Rb3BAs2 (C2/c): calculated and measured properties

Volume. Experiment gives 34.62 Å³/atom (diffraction). Calculations give 34.87 Å³/atom with r2SCAN, 35.31 Å³/atom with HSE06, 33.88 Å³/atom with r2SCAN+rVV10, 33.55 Å³/atom with PBEsol, 33.61 Å³/atom with PBEsol0, 34.11 Å³/atom with the RPA on the volume (on PBEsol's orbitals), 35.88 Å³/atom with PBE, 34.68 Å³/atom with PET-MAD-S 1.6 (machine-learned potential), 35.73 Å³/atom with MS0, 31.71 Å³/atom with LDA and 33.66 Å³/atom with HSEsol.

Density. Experiment gives 3.334 g/cm³ (monoclinic, single crystal, X-ray density). Calculations give 3.43 g/cm³ with HSEsol, 3.41 g/cm³ with r2SCAN+rVV10, 3.22 g/cm³ with PBE, 3.31 g/cm³ with r2SCAN and 3.269 g/cm³ with HSE06.